First-principles data

Formula & Space group & Case & observed & Functional & Result \\
\hline
Mn$_2$B(1 0 1) & I4/mcm & - & - & PBE & surface energy 3.00 J/m2 \\
PtGa & P213 & compare: structure & formation enthalpy -114.6 kJ/mol (298 K, direct synthesis calorimetry) & LDA & volume in LDA 14.39 Å³ per atom; formation energy in LDA -0.665 eV per atom \\